Computed values

Within MACE-MPA-0 (machine-learned potential), LaMnFeGe2 (I-4m2, no. 119) (uniaxial strain ε = +1.5% along [110]) is found to have an E(ε) − E(0) of 1.251 meV per atom and a stress along the uniaxial loading direction (positive for tension) of 1.413 GPa.
ordered WSe0.25Te1.75 (P3m1, no. 156) (uniaxial strain ε = -1% along [1-100]) was studied in HSE06@PBE, where its computed direct gap Eg,dir equals 1.099 eV.
Within HSE03, an ultrathin sheet of BiPSeTe2 (remark: doubtful) is found to have an ionisation energy of 5.4 eV.
Within GGA-PBEsol, LiRuN (P6_3mc, no. 186) ((0001)-plane biaxial strain: +0.8%) is found to have a lowest optical-branch frequency at the BZ center (negative for an imaginary mode) of 52.28 cm⁻¹.
PbGe (F-43m, no. 216) was studied in GGA-PBEsol, where its bulk modulus B0 equals 41 GPa.
Within optB86b-vdW, ordered AlP0.5As0.5 (P-4m2, no. 115) ((001)-plane biaxial strain: -2.4%) is found to have a computed band gap of 1.0 eV.
MgBe2As2 (P-3m1, no. 164) was studied in HSE06@PBE, where its computed direct gap Eg,dir equals 3.145 eV.
Within PET-OMat-S (machine-learned potential), ordered Sc0.125In0.875N (C2/m, no. 12) (uniaxial strain ∥ [001]: -3%, transverse dimensions constant) is found to have an E(ε) − E(0) of 11.04 meV per atom and a stress along the uniaxial loading direction (positive for tension) of -9.548 GPa.
Within rev-vdW-DF2, MgGeO2 (P4/nmm, no. 129) (remark: without LO-TO splitting) is found to have an ω_max(Γ) of 728 cm⁻¹.
Cs2OsBr6 (Fm-3m, no. 225) was studied in r²SCAN, where its magnetic moment equals 0.2 μB/atom.
Within vdW-DF-C09, NiAs-type CrTe is found to have a magnetic moment of 1.9 μB/atom. Measurements on it find a saturation moment per atom of 1.25 μB (0 K).
Within MACE-MPA-0 (machine-learned potential), Co3Ni4Ge4 (P3m1, no. 156) is found to have a V/N of 12 A^3/atom.
Within r2SCAN+D3(BJ), CsCu3S2 (P-3m1, no. 164) (uniaxial strain ε = -3% along [1-100]) is found to have a computed band gap of 1.8 eV.
In2GaSb3 (Cm) was studied in MACE-MPA-0 (machine-learned potential), where its enthalpy of formation equals -0.1 eV atom⁻¹.
Within GW (G0W0@PBE), ZrGeO4 (I-4m2, no. 119) is found to have a computed band gap of 4.9 eV.
SnHfO3 (R-3) (+1.5% biaxial strain in the (0001) plane) was studied in LDA, where its V/N equals 16 A^3/atom.
An ultrathin sheet of SnSSe was studied in GGA-PBE (remark: doubtful), where its ionisation energy equals 6.1 eV.
Within PET-OMat-S (machine-learned potential), PtCu2Al (R3m) is found to have an enthalpy of formation of -0.4 eV atom⁻¹.
Within rev-vdW-DF2, α-SnSe (uniaxial strain ε = +1.5% along [100]) is found to have an E(ε) − E(0) of 0.964 meV per atom and a stress along the uniaxial loading direction (positive for tension) of 0.766 GPa.
Within r2SCAN+rVV10, Co3NiSi8 (C2/m, no. 12) (uniaxial strain ε = -2.4% along [001]) is found to have an electronic DOS in a window of about ±0.4 eV centered on the Fermi energy of 0.245 states/eV per atom, an E(ε) − E(0) of 5.142 meV per atom and a stress along the uniaxial loading direction (positive for tension) of -5.638 GPa.
Within GGA-PBE, ordered Ge0.2Si0.8C (P3m1, no. 156) is found to have an electron effective mass of 0.38 m_0.
Within LDA, KHF2 (I4/mcm, no. 140) ((110)-plane biaxial strain: -1.2%) is found to have an E(ε) − E(0) of 1.320 meV per atom and a mean in-plane normal stress in the tension-positive convention of -0.971 GPa.
Within GW (G0W0@PBE), Mg2ZnO3 (Pmmm) is found to have a computed direct gap Eg,dir of 4.601 eV.
SnC11 (P-6m2, no. 187) was studied in GFN1-xTB (tight binding), where its electronic DOS in a window of about ±0.4 eV centered on the Fermi energy equals 0.078 states/eV per atom.
ordered In0.5Ga0.5N (P-4m2, no. 115) (under biaxial strain of -3% in the (001) plane, other dimensions fixed) was studied in GW (G0W0@PBE), where its computed band gap equals 1.0 eV. Experimentally, In0.5Ga0.5N (alloy, wurtzite, P63mc) has a band gap of 1.75 eV (film, 295 K, optical absorption).
FeCl2 (P4_2/mnm, no. 136) ((001)-plane biaxial strain: -1.6%) was studied in GGA-PBE (remark: not the ground state), where its magnetic moment equals 1.3 μB/atom. In the lab, unstrained FeCl2 (R-3m) shows a saturation moment per atom of 1.467 μB (single crystal, in a saturating field, 4.2 K, saturation magnetisation above the metamagnetic transition).
Within GGA-PBE, AgCuS (Pnma) (+0.5% uniaxial strain along [010]) is found to have a hole effective mass mh* harmonically averaged over directions of 0.517 m_0, an E(ε) − E(0) of 0.104 meV per atom and a stress along the uniaxial loading direction (positive for tension) of 0.416 GPa.
PtCuAl (P3m1, no. 156) (cell parameters taken from CoCuAl) was studied in GGA-PBEsol, where its electronic DOS in a window of about ±0.2 eV centered on the Fermi energy equals 0.442 states/eV per atom, its direction-averaged Drude plasma frequency equals 7.780 eV, its bare in-plane plasma frequency ωp,ab equals 7.369 eV, its intraband plasma frequency ωp (E ∥ c) equals 8.544 eV, its orientationally averaged ρλ figure of merit equals 7.006 10⁻¹⁶ Ω m² and its ab-plane ρ × λ equals 7.146 10⁻¹⁶ Ω m².
Within GGA-PBEsol, ilmenite MgSnO3 ((0001)-plane biaxial strain: -0.5%) is found to have a lattice strain Δd/d0 of the (0001) planes of 0.368 %.
AuGaGeTe4 (Ama2, no. 40) was studied in GGA-PBE, where its enthalpy of formation equals -0.1 eV atom⁻¹.
Within r²SCAN, ordered Sc0.75In0.25N (P2_1/m, no. 11) is found to have a V/N of 12 A^3/atom.
Within PW91, Ga7P5As2 (R3m, no. 160) is found to have a computed direct gap Eg,dir of 0.947 eV.